According to PET-OMat-S (machine-learned potential), Fe$_{2}$CoMn in P2/m has a shear modulus (Hill average) of 79.73 GPa, a Young's modulus (Hill average) of 203.2 GPa, a Poisson's ratio (Hill average) of 0.274, a longitudinal speed of sound in a polycrystal of 5.567 km/s, a transverse speed of sound in a polycrystal of 3.106 km/s and an elastic Debye temperature of 458.4 K.

At the DFT-LDA level, AuCo$_{2}$Sn in P-6m2 (non-spin-polarized) (remark: doubtful: it includes the strain energy of another functional's geometry) shows an energy relative to the ferromagnetic start of 83.50 meV per Co atom.

At the spline MEAM (force field) level, β-Ti shows a volume of 17.5 Å³/atom. As measured, Ti (Im-3m) has a volume of 17.68 Å³/atom (298 K, diffraction).

According to GGA-PBEsol, InP$_{2}$N$_{3}$ in Cm has a mean electron effective mass of 0.27 m_e.

At the GGA-PBEsol level, SnSiS$_{2}$Se$_{2}$ in C2 (biaxial ε$_{∥}$ = +3%, (001) plane) shows a longest distance from Sn to its first shell of neighbours of 2.553 Å and a strain normal to the (001) plane of -2.387 %.

According to GGA-PBEsol, HfTi$_{3}$N$_{4}$ in Cmmm (biaxial ε$_{∥}$ = +1%, (001) plane) has a lattice constant a of 6.115 Å, a lattice constant b of 8.665 Å, a lattice constant c of 3.021 Å, a density of 7.845 g/cm³, a mean distance to the nearest neighbour of 2.137 Å and a shortest distance from Hf to its first shell of neighbours of 2.184 Å.

According to PBE+D3(BJ), InGaSe$_{2}$ in R3m (+1.2% [11-20] uniaxial strain) has a volume of 26.8 Å³/atom.

According to DFT-LDA, Ge$_{7}$C in P3m1 (remark: without LO-TO splitting) has a highest zone-center phonon frequency of 645 cm-1.